Simulation summary

Si1 Sn1 (space group #187)
functional: DFT-PBEsol
crystallographic density Dx: 4.541 g cm⁻³
mean NN distance: 2.479 angstrom
unit-cell parameter a: 4.220 angstrom
lattice constant c: 6.963 angstrom
average nearest-neighbor distance around Sn (CN = 4): 2.650 angstrom

Ca1 In2 (space group #227)
functional: DFT (r2SCAN)
crystallographic density Dx: 5.542 g cm⁻³
mean NN distance: 3.233 angstrom
unit-cell parameter a: 8.647 angstrom
average nearest-neighbor distance around In (CN = 6): 3.057 angstrom

Bi1 Sb1 Te3, two-dimensional structure
functional: hybrid DFT (HSE06)
remark: doubtful
E_vac − E_VBM: 5.36 eV

Be1 C1 S1 Si1, two-dimensional structure, bilayer, one layer rotated by 180°, S directly above S
functional: PBEsol+D3(BJ)
DOS within ~0.2 eV of EF: 0.081 states/eV per atom

Bi2 Li1 Na1 Te4 (space group #51), 2:2 superlattice
functional: AM05
remark: doubtful: differences from other cells or methods may come from unequal k-meshes, smearings or other settings
volume per atom: 31.2 Å^3/atom

Mo1 Nb1 S1 Se1 Te2 (space group #156), 1:1 superlattice
functional: DFT (LDA)
remark: doubtful: it includes the strain energy of another functional's geometry
E_f: -0.63 eV per atom

Br3 Cl3 K2 Se1 (space group #160), 1:1 superlattice
functional: MACE-MPA-0 (machine-learned potential)
ω_max(Γ) of the simulation cell: 243.2 cm^-1

gallium selenide, two-dimensional structure, two monolayers stacked with a 180° twist, selenium over hollow sites
functional: PET-OMAD-S+D3(BJ) (machine-learned potential)
interlayer binding energy of the bilayer: 0.478 J m⁻²

GaS, sheet, two layers, turned 180°, S over Ga
functional: HSE06@PBE
E_vac − E_VBM: 6.49 eV

Ta2W2GeSi7 (space group Pm), 2 + 2 superlattice
functional: DFT (r2SCAN)
DOS within ~0.4 eV of EF: 0.220 states/eV per atom

As1 I2 S1 Sb1 Se1 (space group #4), 2:2 superlattice
functional: PET-MAD-S 1.6+D3(BJ) (machine-learned potential)
volume per atom: 30.1 Å^3/atom

Ti2Pt2SiGe (space group P-4m2), 2 + 2 superlattice
functional: DFT (LDA)
crystallographic density Dx: 9.746 g cm⁻³
mean NN distance: 2.523 angstrom
unit-cell parameter a: 4.133 angstrom
lattice constant c: 11.70 angstrom
average nearest-neighbor distance around Ge (CN = 4): 2.550 angstrom
average nearest-neighbor distance around Si (CN = 4): 2.514 angstrom

WMoSe4 (space group P-6m2)
functional: DFT (LDA)
E_f: -0.67 eV per atom

HfVO4 (space group I-4m2)
functional: DFT-PBE
net magnetization: 0.17 μB/atom

tungsten tetraboride (space group #71)
functional: DFT-PBEsol
volume per atom: 8.5 Å^3/atom
experiment: WB4 (P63/mmc): volume = 7.42 Å³/atom (diffraction)

molybdenum disulphide, two-dimensional structure, bilayer, 0° twist, S at the hollow site
functional: HSEsol
theoretical electronic band gap: 1.78 eV

Rb2Au6P2IBr (space group P3m1), 2 + 2 superlattice
functional: DFT-PBEsol
crystallographic density Dx: 7.582 g cm⁻³
mean NN distance: 2.583 angstrom
unit-cell parameter a: 5.882 angstrom
lattice constant c: 23.70 angstrom
average nearest-neighbor distance around Br (CN = 3): 2.686 angstrom

Bi1 Sb1 Se1 Te2, two-dimensional structure
functional: MACE-MPA-0+D3(BJ) (machine-learned potential)
E_f: -0.16 eV per atom

Pb1 S1 Se1 Sn1 (space group #156), 2:2 superlattice
functional: vdW-DF-cx
remark: doubtful
DOS within ~0.4 eV of EF: 0.098 states/eV per atom

C15 HfNi2 (space group Fd-3m)
functional: LAK
DOS within ~0.4 eV of EF: 0.597 states/eV per atom

Li2 Nb1 O7 Sr1 Ta1 (space group #107), 1:1 superlattice
functional: DFT-PBEsol
E_f: -2.84 eV per atom

Fe2 Ni1 Pt1 (space group #123), 1:1 superlattice
functional: DFT-PBE
E_f: -0.12 eV per atom

AlGaN2 (space group P-4m2), 3 + 3 superlattice
functional: PET-OMAD-S (machine-learned potential)
volume per atom: 10.9 Å^3/atom

Al2 S1 Se1, two-dimensional structure
functional: PW91
remark: doubtful
E_vac − E_VBM: 6.12 eV

bismuth(III) sulfide, two-dimensional structure, bilayer, one layer rotated by 180°, S directly above S
functional: revPBE+D3(BJ)
theoretical direct band gap: 1.132 eV

Hf1 S1 Te1, two-dimensional structure
functional: MS2
WF: 4.75 eV

ScGaO3 (space group P63/mmc)
functional: DFT (LDA)
reciprocal of the direction-averaged inverse hole effective mass: 1.058 m_0

Ca1 Co2 O4 Sr1 (space group #123), 1:1 superlattice
functional: DFT-PBE
net magnetization: 0.51 μB/atom

ZrSSe, sheet, two layers, parallel, Se over Se
functional: DFT (LDA)
theoretical electronic band gap: 0.38 eV

tantalum disulfide, two-dimensional structure, 180°-twisted bilayer, S-on-Ta stacking
functional: LDA (VWN)
DOS within ~0.2 eV of EF: 0.754 states/eV per atom

As1 Ca4 O1 P1 (space group #123), 2:2 superlattice
functional: MACE-MPA-0 (machine-learned potential)
bulk modulus B0: 58 GPa

Ag2 Nb1 O6 Ta1 (space group #155), 2:2 superlattice
functional: DFT-PBEsol
me*: 0.45 m_0